DFT results

YInTe3 (space group Cmc2_1, #36), (010) slab by r²SCAN+rVV10 => surface energy σ 0.12 J/m²
Nb4GaC2 (space group P63/mmc), (20-21) surface by r²SCAN => surface energy σ 2.44 J/m²
Ti2Bi (space group I4/mmm, #139) by r²SCAN => maximum on-site magnetic moment 1.38 μB, saturation magnetic polarisation Js 0.00 T, magnitude of the spin polarization at the Fermi level 0.00 %, energy by which FM order is favored over the best competing order -97 meV per magnetic atom
Y2MgCu2 (space group P4/mbm) by r²SCAN => average volume per atom 21.6 Å^3/atom [lab value: volume = 21.76 Å³/atom (diffraction)]